Computed values

According to DFT-r2SCAN, hexagonal Zr₂MoN (P6₃/mmc) has a heat of formation of -0.74 eV per atom.
According to DFT-PBE, cubic PbCl₂ (Fm-3m) has a minimum optical phonon frequency ω_min at the Γ point (imaginary modes negative) of 61.30 cm⁻¹.
In the lab, BN (zinc blende, F-43m) at ambient pressure shows a band gap of 6.1 eV (indirect). According to WC, cubic BN (external pressure of 4 GPa) has a computed band gap of 4.42 eV.
According to DFT-r2SCAN, rhombohedral ordered In₀.₇₅Ga₀.₂₅N (R-3m) has a crystallographic density D_x of 8.232 g/cm³, a mean distance to the closest neighbouring atom of 2.263 Å, a lattice parameter a of 3.222 Å, a c lattice constant of 31.65 Å and a Ga-site bond length averaged over the 6 nearest neighbours of 2.193 Å.
At the PET-OMat-S (machine-learned potential) level, AgCuGa (P3m1) shows a heat of formation of 0.03 eV per atom.
According to PET-MAD-S 1.6 (machine-learned potential), tetragonal ScAlP₂ (P-4m2) (remark: without LO-TO splitting) has a highest-frequency Γ mode without LO–TO splitting of 392 cm⁻¹.
In the lab, unstrained SnO2 (P42/mnm) shows a shear modulus of 101.7 GPa, a Young's modulus of 263 GPa (298 K), a C11 of 261.7 GPa (single crystal) and a C12 of 177.2 GPa (single crystal). In the lab, unstrained SnO2 (cassiterite (rutile structure), P42/mnm) shows a C13 of 155.5 GPa (298 K). At the DFT-PBEsol level, rutile SnO₂ ((001) plane strained biaxially by -3%) shows a VRH shear modulus G of 88.04 GPa, an aggregate Young's modulus Y (VRH) of 234.3 GPa, a c11 of 268.3 GPa, a c12 of 217.7 GPa and a c13 of 178.3 GPa.
At the DFT-PBEsol level, cubic PdAsS (P2₁3) (keeping the NiAsS lattice) shows a mean distance to the closest neighbouring atom of 2.264 Å and a Pd-site bond length averaged over the 6 nearest neighbours of 2.346 Å.